DFT results

crystal	space group	functional	remark	result	lab value
SnPdSb	F-43m	DFT (r2SCAN)	-	ρ 8.199 g/cm^3; mean nearest-neighbor separation 2.836 Å; unit-cell edge length a 6.550 Å; Pd-site bond length averaged over the 8 nearest neighbours 2.836 Å	-
ScTaO4 (scandium tantalate)	C2/c	DFT (r2SCAN)	-	ρ 7.294 g/cm^3; mean nearest-neighbor separation 1.938 Å; unit-cell edge length a 6.764 Å; b-axis lattice constant 10.61 Å; unit cell dimension c 4.931 Å; angle between the a and c axes of the conventional cell 131.7 degrees	-
Mg8Ir2MnCu	P422	DFT (r2SCAN)	not the ground state	ρ 5.193 g/cm^3; mean nearest-neighbor separation 2.672 Å; unit-cell edge length a 6.471 Å; unit cell dimension c 5.325 Å; mean bond length at the Cu site for 10-fold coordination 2.674 Å; mean bond length at the Mn site for 10-fold coordination 2.773 Å	-
Mn6Ga2SnSi3	Cmmm	DFT-PBEsol	-	ρ 7.514 g/cm^3; mean nearest-neighbor separation 2.459 Å; unit-cell edge length a 3.838 Å; b-axis lattice constant 11.60 Å; unit cell dimension c 6.670 Å; mean bond length at the Ga site for 12-fold coordination 2.689 Å	-
I-copper tungsten sulfide	I-42m	r2SCAN+rVV10	-	ρ 4.956 g/cm^3; mean nearest-neighbor separation 2.253 Å; unit-cell edge length a 5.393 Å; unit cell dimension c 10.12 Å; Cu-site bond length averaged over the 4 nearest neighbours 2.303 Å	a = 5.444, c = 10.069 Å (powder XRD)
PdTiSi	F-43m	DFT (r2SCAN)	-	ρ 6.060 g/cm^3; mean nearest-neighbor separation 2.532 Å; unit-cell edge length a 5.847 Å; Si-site bond length averaged over the 4 nearest neighbours 2.532 Å	-
MnYF6	Fm-3m	DFT (r2SCAN)	-	ρ 3.122 g/cm^3; mean nearest-neighbor separation 1.955 Å; unit-cell edge length a 8.186 Å; Mn-site bond length averaged over the 6 nearest neighbours 1.924 Å	-
ordered Ba2.5Sr0.5BPO3	P-6m2	DFT (r2SCAN)	-	ρ 4.562 g/cm^3; mean nearest-neighbor separation 2.123 Å; unit-cell edge length a 5.468 Å; unit cell dimension c 13.41 Å; mean bond length at the Sr site for 3-fold coordination 2.741 Å; mean bond length at the Ba site for 3-fold coordination 2.715 Å	-
MgSr2BaTe4	Cmmm	DFT (r2SCAN)	-	ρ 4.866 g/cm^3; mean nearest-neighbor separation 3.214 Å; unit-cell edge length a 9.363 Å; b-axis lattice constant 13.24 Å; unit cell dimension c 4.666 Å; Mg-site bond length averaged over the 6 nearest neighbours 3.119 Å	-
VZrHfN3	P-6m2	DFT (r2SCAN)	-	ρ 9.328 g/cm^3; mean nearest-neighbor separation 2.187 Å; unit-cell edge length a 3.041 Å; unit cell dimension c 16.12 Å; V-site bond length averaged over the 6 nearest neighbours 2.142 Å	-
Sn3Hg5Se8	R-3m	DFT (r2SCAN)	-	ρ 8.394 g/cm^3; mean nearest-neighbor separation 2.904 Å; unit-cell edge length a 8.233 Å; unit cell dimension c 20.12 Å; Hg-site bond length averaged over the 6 nearest neighbours 2.915 Å	-
ordered GaAlTe0.5Se2.5	P1	hybrid DFT (HSE06)	-	ρ 4.396 g/cm^3; mean nearest-neighbor separation 2.392 Å; unit-cell edge length a 6.893 Å; b-axis lattice constant 6.992 Å; unit cell dimension c 7.523 Å; mean bond length at the Se site for 2-fold coordination 2.400 Å	-
RuHfBr6	P-31m	HSE06+D3	-	ρ 5.162 g/cm^3; mean nearest-neighbor separation 2.543 Å; unit-cell edge length a 6.815 Å; unit cell dimension c 6.071 Å; mean bond length at the Br site for 2-fold coordination 2.568 Å	-
ordered CaSi1.5Ge0.5O5	P-1	DFT (r2SCAN)	-	ρ 3.952 g/cm^3; mean nearest-neighbor separation 1.735 Å; unit-cell edge length a 5.297 Å; b-axis lattice constant 5.351 Å; unit cell dimension c 6.667 Å; mean bond length at the Ge site for 4-fold coordination 1.861 Å	-
SeO2 (selenium dioxide)	Fdd2	hybrid DFT (HSE06)	-	ρ 4.263 g/cm^3; mean nearest-neighbor separation 1.683 Å; b-axis lattice constant 9.886 Å; Se-site bond length averaged over the 4 nearest neighbours 1.876 Å	SeO2 (downeyite, P42/mbc): density 4.161 g/cm³ (X-ray)
Al2Pt2NiCa	Cmmm	DFT (r2SCAN)	-	ρ 9.054 g/cm^3; mean nearest-neighbor separation 2.575 Å; unit-cell edge length a 5.605 Å; b-axis lattice constant 9.192 Å; unit cell dimension c 3.865 Å; mean bond length at the Ni site for 8-fold coordination 2.550 Å	-
Al2AgKS4	I-42m	DFT (r2SCAN)	-	ρ 2.907 g/cm^3; mean nearest-neighbor separation 2.408 Å; unit-cell edge length a 5.292 Å; unit cell dimension c 13.43 Å; mean bond length at the Al site for 4-fold coordination 2.281 Å	-
ordered TiNb0.5Ta1.5N3	R3	DFT (r2SCAN)	-	ρ 10.77 g/cm^3; mean nearest-neighbor separation 2.179 Å; unit-cell edge length a 5.055 Å; unit cell dimension c 17.04 Å; Ta-site bond length averaged over the 6 nearest neighbours 2.201 Å	-
In2ZnBaGe	Imm2	DFT-PBEsol	-	ρ 6.636 g/cm^3; mean nearest-neighbor separation 2.895 Å; unit-cell edge length a 4.701 Å; b-axis lattice constant 4.793 Å; unit cell dimension c 11.22 Å; Zn-site bond length averaged over the 4 nearest neighbours 2.789 Å	-
Al2Te4Se	I4/m	DFT (r2SCAN)	-	ρ 4.830 g/cm^3; mean nearest-neighbor separation 2.682 Å; unit-cell edge length a 7.983 Å; unit cell dimension c 6.942 Å; mean bond length at the Se site for 3-fold coordination 2.873 Å; mean bond length at the Te site for 3-fold coordination 2.725 Å	-
In3BP4	P-4m2	DFT (r2SCAN)	-	ρ 4.568 g/cm^3; mean nearest-neighbor separation 2.385 Å; unit-cell edge length a 3.874 Å; unit cell dimension c 11.61 Å; In-site bond length averaged over the 4 nearest neighbours 2.509 Å	-
Al3La2Ge	Pmm2	DFT (r2SCAN)	-	ρ 4.845 g/cm^3; mean nearest-neighbor separation 2.788 Å; unit-cell edge length a 4.374 Å; b-axis lattice constant 4.466 Å; unit cell dimension c 7.569 Å; Ge-site bond length averaged over the 3 nearest neighbours 2.521 Å	-
Nb3K2RbO9	P3m1	DFT (r2SCAN)	-	ρ 4.904 g/cm^3; mean nearest-neighbor separation 2.067 Å; unit-cell edge length a 5.713 Å; unit cell dimension c 7.025 Å; mean bond length at the K site for 12-fold coordination 2.859 Å; mean bond length at the Rb site for 12-fold coordination 2.869 Å	-
ordered LiIn0.5Ga0.5Se2	I-42m	DFT (r2SCAN)	-	ρ 4.352 g/cm^3; mean nearest-neighbor separation 2.470 Å; unit-cell edge length a 5.708 Å; unit cell dimension c 12.05 Å; Li-site bond length averaged over the 4 nearest neighbours 2.524 Å	-